Within rMS-RPBEl, TiNiCo2 (P4/mmm) is found to have a density of states within about 0.2 eV of the Fermi energy of 0.544 states/eV per atom, a mean Fermi speed of 3.041 10⁵ m/s, an electron spin polarization in an energy window around EF of -84.18 % and a maximum local spin moment of 1.222 μ_B.

Within LAK, Nb₃Co₂NiSi₃ (P3m1, trigonal) is found to have a density of states within about 0.2 eV of the Fermi energy of 0.321 states/eV per atom.

PmPo (Fm-3m, cubic) was studied in hybrid DFT (HSE06), where its density of states within about 0.2 eV of the Fermi energy equals 0.509 states/eV per atom and its mean Fermi speed equals 9.349 10⁵ m/s.

Within DFT (LDA), NiAuSb₄ (P4/mmm, tetragonal) is found to have a density of states within about 0.2 eV of the Fermi energy of 0.391 states/eV per atom.

B8 aluminum arsenide (biaxially strained by -1% in the (0001) plane) was studied in mBEEF, where its density of states within about 0.2 eV of the Fermi energy equals 0.152 states/eV per atom, its mean Fermi speed equals 7.353 10⁵ m/s, its total energy per atom referenced to zero strain equals 2.525 meV atom⁻¹ and its average in-plane stress (σxx + σyy)/2 (tensile > 0) equals -2.086 GPa.

Sr₂LaSnO (P4/mmm, tetragonal) was studied in DFT (r2SCAN), where its density of states within about 0.2 eV of the Fermi energy equals 0.487 states/eV per atom, its Voigt–Reuss–Hill shear modulus equals 38.05 GPa, its E_VRH equals 93.39 GPa, its C11 equals 102.5 GPa, its C12 equals 28.78 GPa and its C13 equals 33.80 GPa.

CrCu₂ZnN (P4/mmm, tetragonal) was studied in PBEsol+SOC, where its density of states within about 0.2 eV of the Fermi energy equals 0.507 states/eV per atom, its maximum local spin moment equals 1.427 μ_B and its largest magnitude of the atomic orbital moment μL equals 0.010 μ_B.

CuSnZn₂O₄ (Imm2, orthorhombic) (4 GPa) was studied in TASK, where its density of states within about 0.2 eV of the Fermi energy equals 0.281 states/eV per atom.

CoPd (Pm-3m, cubic) was studied in WC, where its density of states within about 0.2 eV of the Fermi energy equals 1.598 states/eV per atom, its mean Fermi speed equals 2.470 10⁵ m/s, its electron spin polarization in an energy window around EF equals -87.39 % and its maximum local spin moment equals 1.961 μ_B. Experiment gives Co0.5Pd0.5 (alloy, Fm-3m) an ordered moment of 1.97 μB (for Co, magnetic diffuse neutron scattering).

ordered In₀.₅Ga₀.₅As (Pmm2, orthorhombic) was studied in DFT (PBEsol), where its density of states within about 0.2 eV of the Fermi energy equals 0.363 states/eV per atom.

Within hybrid DFT (HSE06), ErZrCo₂ (Fm-3m, cubic) (biaxially strained by -1.5% in the (110) plane) is found to have a density of states within about 0.2 eV of the Fermi energy of 0.414 states/eV per atom, an electron spin polarization in an energy window around EF of 27.53 %, a maximum local spin moment of 2.739 μ_B, a total energy per atom referenced to zero strain of 5.657 meV atom⁻¹ and an average in-plane stress (σxx + σyy)/2 (tensile > 0) of -3.306 GPa.

Pt₅Sn₂ (P4/mmm, tetragonal) (uniaxial strain ε = +2% along [110]) was studied in DFT (r2SCAN), where its density of states within about 0.2 eV of the Fermi energy equals 0.198 states/eV per atom, its total energy per atom referenced to zero strain equals 3.932 meV atom⁻¹ and its uniaxial stress σ (positive in tension) equals 3.253 GPa.

Within DFT (PBEsol), Ti₂GeN (P6₃/mmc, hexagonal) is found to have a density of states within about 0.2 eV of the Fermi energy of 0.517 states/eV per atom.

Sc₂MnCuSi₄ (Amm2, orthorhombic) (biaxially strained by -1.2% in the (001) plane) was studied in DFT (r2SCAN), where its density of states within about 0.2 eV of the Fermi energy equals 0.479 states/eV per atom, its total energy per atom referenced to zero strain equals 4.697 meV atom⁻¹ and its average in-plane stress (σxx + σyy)/2 (tensile > 0) equals -4.229 GPa.

BaAu₂BiSb (P2₁/m, monoclinic) was studied in DFT (r2SCAN) (remark: doubtful), where its density of states within about 0.2 eV of the Fermi energy equals 0.342 states/eV per atom.

Within DFT (PBEsol), Zr₂In (Cmcm, orthorhombic) (lattice parameters set to Ti₂In values) is found to have a density of states within about 0.2 eV of the Fermi energy of 0.775 states/eV per atom.